First-principles data

rev-vdW-DF2 predicts that LiBaF3 (Pm-3m) (at 2 GPa) has an atomic volume of 12 Å³ per atom.

TPSS gives trigonal CaCd<sub>2</sub>Sb<sub>2</sub> (No. 164) an atomic volume of 29 Å³ per atom. In experiments on CaCd2Sb2 (P-3m1), the volume is 28.44 Å³/atom (diffraction).

PBEsol gives CaF2-type CoSi<sub>2</sub> (uniaxial strain ∥ [001]: -2%) an atomic volume of 12 Å³ per atom. Experimentally, unstrained CoSi2 (Fm-3m) has a volume of 12.87 Å³/atom (diffraction).

PET-OMAD-S (machine-learned potential) gives LaScO3 (P-6m2) (at 3 GPa) an atomic volume of 18 Å³ per atom. In the lab, LaScO3 (Pnma) at ambient pressure shows a volume of 13.31 Å³/atom (diffraction).

PBEsol gives Ti2CGe MAX phase (P63/mmc) (-1.5% uniaxial strain along [0001]) an atomic volume of 13 Å³ per atom.

PBEsol predicts that zinc-blende GaSb (No. 216) has an atomic volume of 29 Å³ per atom.

GFN1-xTB (tight binding) gives zinc-blende AlP (F-43m) (at 8 GPa) an atomic volume of 20 Å³ per atom.

PBEsol gives cubic AlSb (No. 216) an atomic volume of 29 Å³ per atom. In experiments on it, the volume is 28.86 Å³/atom (diffraction).

PBE gives hexagonal SZn ((0001) in-plane biaxial strain of +0.8%) an atomic volume of 20 Å³ per atom. Experiment gives unstrained SZn (P63mc) a volume of 19.81 Å³/atom (diffraction).

EAM (force field) gives fcc Cu ((001) in-plane biaxial strain of +1.6%) an atomic volume of 12 Å³ per atom. As measured, unstrained Cu (Fm-3m) has a volume of 11.81 Å³/atom (diffraction).

PBE+D4 gives fcc Ca ((111) in-plane biaxial strain of +2%) an atomic volume of 42 Å³ per atom. When unstrained Ca (Fm-3m) is measured, the volume is 43.93 Å³/atom (298 K, diffraction).

PBE predicts that rutile PtO2 (P42/mnm) has an atomic volume of 11 Å³ per atom.

PBE predicts that zinc-blende CdTe (F-43m) (at 4 GPa) has an atomic volume of 33 Å³ per atom. Experiment gives CdTe (F-43m) at ambient pressure a volume of 34.01 Å³/atom (diffraction).

PBE+D3(BJ) predicts that chalcopyrite AgAlS<sub>2</sub> has an atomic volume of 21 Å³ per atom. In experiments on AgAlS2 (I-42d), the volume is 20.80 Å³/atom (diffraction).

SevenNet-l3i5 (machine-learned potential) gives trigonal AlN<sub>3</sub>ScY (No. 156) ((0001) in-plane biaxial strain of -3%) an atomic volume of 11 Å³ per atom.

GFN1-xTB (tight binding) gives tetragonal AlIn<sub>2</sub>P<sub>3</sub> (No. 119) an atomic volume of 25 Å³ per atom.

MACE-MPA-0 (machine-learned potential) predicts that VZr2N3 (I4/mmm) (remark: not the ground state) has an atomic volume of 11 Å³ per atom.

LDA predicts that cubic SiTi (No. 225) has an atomic volume of 16 Å³ per atom.

PBE predicts that trigonal Al<sub>2</sub>Si<sub>2</sub>Sr (No. 164) has an atomic volume of 23 Å³ per atom.

PBEsol gives c-BP an atomic volume of 12 Å³ per atom. In experiments on it, the volume is 11.68 Å³/atom (diffraction).

LDA gives L21 Cu<sub>2</sub>InZr an atomic volume of 15 Å³ per atom. As measured, it has a volume of 16.15 Å³/atom (diffraction).

PBEsol predicts that cubic In<sub>3</sub>W (No. 225) has an atomic volume of 21 Å³ per atom.

PBEsol predicts that tetragonal P<sub>2</sub>Pd<sub>2</sub>Sr (No. 139) has an atomic volume of 17 Å³ per atom. When it is measured, the volume is 17.48 Å³/atom (diffraction).

MS2 gives hcp Cd (under 3 GPa pressure) an atomic volume of 20 Å³ per atom. Experimentally, Cd (P63/mmc) at ambient pressure has a volume of 21.59 Å³/atom (diffraction).